1. YCI, atomically thin sheet, ε_xx = +2.25%, other strain components zero, x ∥ shortest lattice vector: GGA-PBEsol average nearest-neighbour interatomic distance 2.241 Å, thickness d from the bottommost to the topmost atom 6.854 Å, shortest bond length from C to its first coordination sphere 1.325 Å, longest C bond length in the first coordination shell 1.325 Å
2. Fe (space group No. 225): PET-OMat-S (machine-learned potential) average volume per atom 10.3 Å³ per atom; vs experiment: Fe (Im-3m): volume = 11.78 Å³/atom (diffraction)
3. fcc Cu, +1.6% uniaxial strain parallel to [111]: CHGNet 0.3.0 (machine-learned potential) average volume per atom 11.9 Å³ per atom; vs experiment: unstrained Cu (Fm-3m): volume = 11.60 Å³/atom (diffraction)
4. Co-Mn compound CoMn (space group No. 221): WC near-Fermi-level density of states (DOS, window half-width ≈ 0.2 eV) 0.890 states/eV per atom, spin polarization near the Fermi level 82.19 %, largest on-site spin moment 2.772 μB
5. LiAlCl2Br2 (space group No. 8): PBE+D3(BJ) (remark: doubtful) cell length a 12.19 Å
6. Sr4AgCuO8 (space group C2/m): MACE-MPA-0 (machine-learned potential) (remark: without LO-TO splitting) maximum zone-center phonon frequency (no LO-TO splitting) 592 1/cm
7. CaGaAl2As (space group P3m1): PET-OMAD-S (machine-learned potential) (remark: without LO-TO splitting) maximum zone-center phonon frequency (no LO-TO splitting) 317 1/cm
8. Li2GaAlO4 (space group C2/m), -1% biaxial strain in the (001) plane: GGA-PBE cell length a 9.698 Å, b 2.856 Å, c lattice constant 5.038 Å, theoretical density 4.207 g/cm³, average nearest-neighbour interatomic distance 1.988 Å, shortest bond length from Al to its first coordination sphere 1.939 Å